Computed values

r²SCAN predicts that orthorhombic RhPSe (space group No. 31) has a main component Vzz of the EFG tensor at Rh of 1.33 ×10²¹ V/m², a ηQ(Rh) of 0.44, a main component Vzz of the EFG tensor at P of 9.62 ×10²¹ V/m², a ηQ(P) of 0.07, a main component Vzz of the EFG tensor at Se of 19.9 ×10²¹ V/m² and a ηQ(Se) of 0.87. r²SCAN predicts that monoclinic Y₅ScAs₆ (space group No. 12) has a maximum ρλ over the transport axes of 91.7 ×10⁻¹⁶ Ω m². r²SCAN predicts that orthorhombic ZrAg₄ (space group No. 62) has a mean atoms-in-molecules (AIM) basin volume for Zr of 14.6 Å³ and a mean atoms-in-molecules (AIM) basin volume for Ag of 18.8 Å³. r²SCAN gives Ba3TeO6 (space group R-3) an electron band mass of 0.55 m_e. r²SCAN predicts that orthorhombic Pd₃Cu₃In₂ (space group No. 47) (remark: metallic, and in good metals electrons carry most of the heat) has a bulk/shear modulus ratio of 2.87, a longitudinal sound velocity of 4.57 km s⁻¹, a shear sound velocity of 2.23 km s⁻¹, a vm of 2.50 km s⁻¹, a Debye temp. of 303 K and a minimal lattice thermal conductivity (k_min) of 0.83 W m⁻¹ K⁻¹. r2SCAN+rVV10 predicts that rhombohedral C₆H₁₈B₃Cl₆N₃Si₃ (space group No. 161) has a formation energy from the elements of -0.64 eV atom⁻¹. r²SCAN gives YSc4Ru5 (space group P4/mmm) an unscreened free-electron (Drude) plasma energy of 6.80 eV, a lowest of the three principal unscreened plasma energies of 6.04 eV, a ħω of the lowest plasmon of 11.16 eV, a total solar absorptance of an opaque surface of 39 %, a VLT (10 nm film) of 35 % and a width of the hyperbolic frequency range of 0.00 eV. r²SCAN predicts that orthorhombic Zr₆In₅Ga (space group No. 71) has a mean Bader charge on zirconium atoms of 0.90 e, a mean Bader charge on indium atoms of -0.87 e and a mean Bader charge on gallium atoms of -1.06 e. r2SCAN+U gives monoclinic KNa₂CrF₆ (space group No. 14) a magnetic moment per atom of 0.30 μB/atom. r²SCAN gives orthorhombic MnSn₂S₄ (space group No. 74) a sulfur 3p band centre (filled states only, Fermi level at zero) of -3.68 eV. r2SCAN+U gives monoclinic CaV₄O₈ (space group No. 8) a main component Vzz of the EFG tensor at Ca of -2.42 ×10²¹ V/m², a ηQ(Ca) of 0.56, an unsigned quadrupole coupling constant (QCC) of Ca of 2.39 MHz and a maximum calcium nuclear quadrupole resonance (NQR) frequency of 0.494 MHz. r²SCAN gives orthorhombic CuCoIrS₄ (space group No. 74) an average interband ε₂ between 800 and 2500 nm of 11. r²SCAN predicts that monoclinic La₇Ir₄Pd (space group No. 8) has a Pd 4d orbital occupancy per atom of 9.2 and a palladium 4d band centre (filled states only, Fermi level at zero) of -3.59 eV. r2SCAN+rVV10 gives triclinic C₂₀H₂₀N₆NiO₁₀ (space group No. 2) a conduction-band density-of-states effective mass of 8.8 m_e, a NC (300 K) of 6.5e+20 cm⁻³, an E(next same-spin CB) − E(lowest CB) of 0.03 eV, a spin splitting between the conduction band edges of 0.00 eV, a hole DOS effective mass of 9.2 m_e and a hole effective density of states (Nv) at room temperature of 7e+20 cm⁻³. r2SCAN+U predicts that Y2NiPdO6 (space group P21/c) has an E above hull of 4 meV atom⁻¹ and a density of 6.44 g/cm³. r2SCAN+rVV10 predicts that monoclinic Ge₅F₁₂ (space group No. 14) has a bulk modulus B0 of 20 GPa. r²SCAN gives strontianite (SrCO₃) (space group No. 62) a shear modulus μ of 33.1 GPa, a Young's modulus E of 84.9 GPa, a ν of 0.28, a density of 3.80 g/cm³, a modulus of hydrostatic compression of 62.0 GPa and a universal anisotropy index (5G_V/GR + KV/KR − 6) of 0.48. As measured, SrCO3 (Pnma) has a shear modulus of 31 GPa (Brillouin scattering), a density of 3.7 g/cm³ (strontianite) and a bulk modulus of 58 GPa (strontianite, isothermal, pressure derivative assumed 4, DAC compression). r2SCAN+rVV10 predicts that tetragonal MnZn₄Po₅ (space group No. 82) has a magnetic moment per atom of 0.00 μB/atom. r²SCAN gives orthorhombic Bi₂O₂(SeO₄) (space group No. 68) a hole effective mass along the a axis of 1.6 m_e, an effective mass of holes in the c direction of 2.5 m_e and an effective hole mass parallel to b of 2.8 m_e. r²SCAN gives orthorhombic YIrSb (space group No. 62) a shear modulus μ of 52.1 GPa, a Young's modulus E of 139 GPa, a ν of 0.33, a density of 10.5 g/cm³, a modulus of hydrostatic compression of 133 GPa and a universal anisotropy index (5G_V/GR + KV/KR − 6) of 0.47. r²SCAN gives Ta3Ru4Sn (space group Pmmm) a Fermi-level density of states of 0.76 per eV per atom. r2SCAN+rVV10 gives hexagonal CePuH₂Cl₄ (space group No. 187) an energy offset ΔE to the next same-spin valence band of 0.32 eV. r2SCAN+rVV10 gives monoclinic K₂AcPuS₄ (space group No. 10) an E above hull of 14 meV atom⁻¹, a cohesive energy of 4.78 eV atom⁻¹, a density of 4.88 g/cm³ and a SOC-corrected formation energy of -2.057 eV atom⁻¹. r2SCAN+U shifted to the HSE06 gap gives trigonal RbSrUBr₆ (space group No. 163) a static index of refraction (electronic only) of 1.69, an electronic part of the relative permittivity (εel) of 2.86, an index of refraction n for 589 nm light of 1.73, a static electronic birefringence of 0.019, a birefringence Δn at 589 nm of 0.021 and a νd of 22.